r²SCAN+rVV10 predicts that the Au_Pt defect in CuPtZr₄ in P4/mmm (1 in 4) has a ΔE_sub of 1.03 eV.
HSE predicts that the neutral Cu_Al defect (site 1 of 4) in Al₉CuMoW in P312 (36-atom cell) has an electronic DOS in a window of about ±0.4 eV centered on the Fermi energy of 0.389 states/eV per atom.
MGGAC predicts that Sn₂SiGe₃ in I4̄m2 has a calculated band gap Eg of 0.83 eV.
r²SCAN predicts that Nb substituting for Ta in Ba2LaTaO6 in R-3 (25% Nb) has a calculated widest band gap in the vicinity of the Fermi level of 3.888 eV and a calculated energy gap between occupied and unoccupied states of 3.888 eV.
GGA-PBEsol gives Zr4SeS3 in I4mm an electronic DOS in a window of about ±0.4 eV centered on the Fermi energy of 0.609 states/eV per atom.
r²SCAN gives the Bi_Te defect (next to 1 Cd and 3 Zn) in Zn₂CdTe₃ in Cmc2₁ (1 in 18) a calculated widest band gap in the vicinity of the Fermi level of 1.191 eV and a calculated energy gap between occupied and unoccupied states of 0.000 eV.
HSE gives a neutral Nb vacancy in Ta4Nb in I4/m (25-atom cell, Nb-rich) (remark: doubtful: it includes the strain energy of another functional's geometry) a defect formation energy of 3.04 eV.
LDA predicts that a (110) film of Pd₂Nb (about 9 Å thick, with Ta for the outermost Nb) has a work function of 5.09 eV.
r²SCAN gives Zn₂Ba₂PAsO(0 1 0) in Cm (10.1 Å film) an electron affinity of 2.63 eV.
MACE-MPA-0+D3(BJ) (machine-learned potential) predicts that GaAl₃Y₄O₁₂ in P1̄ has a volume of 10.5 A^3/atom.
HSE gives S substituting for P in SmRu2P2 in I4/mmm (25% S) a total magnetization of the cell of 12.15 μ_B and a largest on-site spin moment of 5.845 μ_B.
HSE gives the (10-10) surface of NiAs-type CoS in P63/mmc (5.7 Å film) a calculated band gap Eg of 0.00 eV.
GGA-PBEsol predicts that BiZnTiLa₂AsO₂ in I2₁2₁2₁ has a volume of 20.1 A^3/atom.
GGA-PBEsol predicts that the N_O defect in CuRbCs₄O₂Se in P4/mmm (1 in 8) has a total magnetization of the cell of 1 μ_B and a largest on-site spin moment of 0.396 μ_B.
SCAN gives Bi₂CaSr₄O₂ in P4/mmm a hole eff. mass (directional harmonic avg.) of 0.181 mₑ and a Sr₅Bi₂O₂–Ca₅Bi₂O₂ mixing energy (P4/mmm endmembers as reference) of -13.16 meV/atom.
SOGGA11-X predicts that chalcopyrite InCuS₂ in I4̄2d has a calculated widest band gap in the vicinity of the Fermi level of 3.203 eV and a calculated energy gap between occupied and unoccupied states of 3.203 eV. Measurements on InCuS2 (I-42d) find a band gap of 1.5 eV (optical absorption and thermoreflectance).
r²SCAN predicts that a neutral Ir vacancy (site 2 of 2) in WTiIr2O8 in Cmm2 (24-atom cell) has an average nearest-neighbor outward relaxation at the defect site of 0.070 angstrom and a largest atomic shift in the host crystal of 0.315 angstrom.
r²SCAN+rVV10 gives the (100) surface of Zr2Ni2Sn in P42/mnm (3.5 Å film) an electronic DOS in a window of about ±0.2 eV centered on the Fermi energy of 1.112 states/eV per atom.
PET-MAD-S 1.6 (machine-learned potential) gives Zn₃Au₄Y in R3̄m a Hill-averaged shear modulus GH of 22.93 GPa, a Young's modulus E in the Hill approximation of 63.80 GPa, an elastic constant C11 of 159.1 GPa, an elastic constant C12 of 85.90 GPa, an elastic constant C13 of 78.63 GPa and an elastic constant C33 of 103.1 GPa.
HSE12 gives AuSb₄Te₇ in P3̄m1 an electronic DOS in a window of about ±0.4 eV centered on the Fermi energy of 0.249 states/eV per atom.
HSE gives Cd₂SrBaCs₄As₄ in I4̄2m a volume of 37.3 A^3/atom.
r²SCAN+SOC gives ZnCdMgS₃(101̄0) in P6₃mc (3.4 Å film) (remark: doubtful: it includes the strain energy of another functional's geometry) an E_surf of 0.59 J m⁻².
GGA-PBEsol gives IrRuMo₄W₂ in Pmmm an electronic DOS in a window of about ±0.4 eV centered on the Fermi energy of 1.040 states/eV per atom, a Hill-averaged shear modulus GH of 124.5 GPa, a Young's modulus E in the Hill approximation of 329.4 GPa, a Voigt-Reuss-Hill Poisson ratio ν_VRH of 0.323, a longitudinal wave velocity of the polycrystalline aggregate of 5.761 km s⁻¹ and a polycrystalline shear wave velocity of 2.946 km s⁻¹.
GGA-PBEsol gives Mg2SeS5 in C2/c an enthalpy of formation of -0.52 eV per atom.
PBEsol0 predicts that PbFCl-type LaSF has a calculated widest band gap in the vicinity of the Fermi level of 2.921 eV and a calculated energy gap between occupied and unoccupied states of 2.921 eV. Experimentally, it has an optical gap of 3.0 eV (tetragonal, PbFCl type, diffuse reflectance).
r²SCAN predicts that Ga₃PtMg₃Ge₂(101̄0) in P6̄2m (11.7 Å film) has a ⟨dNN⟩ of 2.598 angstrom, a vertical distance between the film's topmost and bottommost nuclei of 10.19 angstrom and a closest atom–atom distance of 2.507 angstrom.
MACE-MPA-0 (machine-learned potential) gives FeNb₈ in Fmmm a lowest zone-centre optic mode frequency (negative when imaginary) of 119.3 cm-1.
r²SCAN+D3(BJ)-ATM gives the Br_F defect (2-fold site) in YSrF₅ in C2/c (1 in 20) a calculated widest band gap in the vicinity of the Fermi level of 6.620 eV and a calculated energy gap between occupied and unoccupied states of 6.620 eV.
HSE gives AlCuAg₂(1 1 0) in P4mm (6.4 Å film) a calculated band gap Eg of 0.00 eV.
PET-OMat-S (machine-learned potential) gives the Zn_Ga defect in Ga₂Cu₂S₃Te in C2 (1 in 8) a ΔE_sub of -0.10 eV.
r²SCAN gives PbSrSe₂(112̄0) in R3̄m (6.5 Å film) an E_surf of 0.72 J m⁻².
LDA+U gives the Ti_W defect in WCaO₄ in C2/c (1 in 4) a total magnetization of the cell of 2.001 μ_B and a largest on-site spin moment of 0.463 μ_B.